Simulation summary

We ran HSE06 on BaBi2Ga2O7 [R32] and found that its formation energy is -1.83 eV/atom.
When Ag2LiSbTe4 [I-42m] is calculated with r²SCAN, the volume is 33.3 Å³/atom.
We ran r²SCAN on Pb2SrTe3 [P-3m1] and found that its volume is 36.0 Å³/atom.
We ran MGGAC on MgNi2Te3 [P6322] (biaxially strained by -1.6% in the (0001) plane) and found that its theoretical band gap is 0.00 eV.
We ran r²SCAN on Mg4RhPd2Ag [R-3m] and found that its lattice constant a is 4.479 Å, its lattice constant c is 21.95 Å, its density is 6.802 g/cm³, its mean distance to the nearest neighbour is 2.686 Å, its shortest distance from Ag to its first shell of neighbours is 2.775 Å and its longest distance from Ag to its first shell of neighbours is 3.150 Å.
When GeOTi3 [Pm-3m] (fixed Ti3PbO cell) is calculated with PBEsol, the net magnetic moment is 0.39 μB/atom.
When ordered InAs0.5P0.5 [P4/mmm] (strained +0.75% in shear between [001] and [110]) is calculated with MACE-MPA-0 (machine-learned potential), the energy relative to the unstrained cell is 0.096 meV/atom and the shear stress is 0.183 GPa.
We ran rev-vdW-DF2 on At3P [R-3] (biaxially strained by +0.75% in the (0001) plane) (remark: doubtful: the cell may not be fully relaxed) and found that its mean distance to the nearest neighbour is 2.766 Å, its shortest distance from P to its first shell of neighbours is 2.766 Å and its longest distance from P to its first shell of neighbours is 3.081 Å.
When O8Pb2Zr3 [C2/m] (fixed Ca2Zr3O8 cell) is calculated with PBEsol (remark: doubtful), the mean electron effective mass is 1.16 m_e.
When CNNbZr [Pmma] (biaxially strained by -0.5% in the (001) plane) is calculated with r²SCAN, the lattice constant a is 5.400 Å, the lattice constant b is 3.116 Å, the lattice constant c is 5.508 Å, the density is 7.530 g/cm³, the mean distance to the nearest neighbour is 2.242 Å and the shortest distance from C to its first shell of neighbours is 2.243 Å.
When K2AgLaCl6 [Fm-3m] is calculated with PBEsol, the lowest optical phonon at the zone centre (negative if imaginary) is -64.41 cm⁻¹, the mean electronic relative permittivity is 3.071, the long-wavelength refractive index (mean over directions) is 1.752 and the birefringence (extraordinary less ordinary index) is 0.000.
Experimentally, SnO2 (tetragonal, P42/mnm) has a formation enthalpy of -577.63 kJ/mol (298 K). When anatase-type stannic oxide is calculated with SevenNet-0 (machine-learned potential), the formation energy is -1.62 eV/atom.
We ran PET-OMat-S (machine-learned potential) on IrNi3Ag4 [R3m] and found that its lowest optical phonon at the zone centre (negative if imaginary) is 31.56 cm⁻¹.
We ran GLLB-SC on Ga5Al3Te3Se5 [P3m1] (at 1 GPa) and found that its mean electron effective mass is 0.48 m_e.
Experiment gives unstrained MnB2 (P6/mmm) a volume of 7.93 Å³/atom (diffraction). When manganese diboride (MnB2) [P6/mmm] (under uniaxial strain of +2.4% in the [0001] direction) is calculated with PBEsol, the volume is 7.5 Å³/atom.
We ran LDA on B2InN3 [P63/m] and found that its mean electron effective mass is 0.28 m_e.
When C2H6Zn [P21/c] is calculated with r²SCAN+D3(BJ), the lowest optical phonon at the zone centre (negative if imaginary) is 50.35 cm⁻¹.
We ran PBEsol on CrPt3 [P63/mmc] and found that its formation energy is -0.17 eV/atom.
We ran OFR2 on CaGaIrSn [Cmc21] (remark: doubtful: it includes the strain energy of another functional's geometry) and found that its formation energy is -0.62 eV/atom.
We ran rev-vdW-DF2 on Cl3Si [R-3] and found that its volume is 28.4 Å³/atom.
When AlBiHfPt2Zr [I-4] (under uniaxial strain of +1% in the [001] direction) is calculated with PBEsol, the mean electron effective mass is 0.67 m_e.
We ran r²SCAN on Cd5MgTe7Zn [R3m] (under uniaxial strain of -1% in the [11-20] direction) and found that its volume is 33.9 Å³/atom.
We ran PET-OMat-S (machine-learned potential) on Al7Cu2NiRu4 [C2/m] (remark: without LO-TO splitting) and found that its highest zone-center phonon frequency is 370 cm-1.
We ran r²SCAN on layered lithium niobite (under uniaxial strain of -2.4% in the [11-20] direction) and found that its mean electron effective mass is 1.33 m_e.